Simulation summary

Q: What does DFT-PBE give for DyCu2Ge2 (space group I4/mmm)?
A: The atomic volume is 17.0 Å3/atom.

Q: What does r2SCAN+rVV10 give for RbLuSe2 (space group R-3m)?
A: The atomic volume is 28.9 Å3/atom.
In experiments on RbLuSe2 (R-3m), the volume is 29.06 Å³/atom (153 K, diffraction).

Q: What does DFT-r2SCAN give for Rb2MnPtF6 (space group I4/mmm)?
A: The atomic volume is 17.1 Å3/atom.

Q: What does DFT-r2SCAN give for BeTe (space group F-43m)?
A: The atomic volume is 22.7 Å3/atom.

Task: estimate the r2SCAN+rVV10 result for K3HS (space group P21/m).
Answer: atomic volume 29.0 Å3/atom

Q: What does DFT-r2SCAN give for TiNbZn (space group P63/mmc)?
A: The atomic volume is 16.1 Å3/atom.

Task: estimate the DFT-r2SCAN result for LaSc2N3 (space group P-3m1).
Answer: atomic volume 13.6 Å3/atom

Task: estimate the DFT-r2SCAN result for LaAcUO6 (space group P3m1).
Answer: atomic volume 15.0 Å3/atom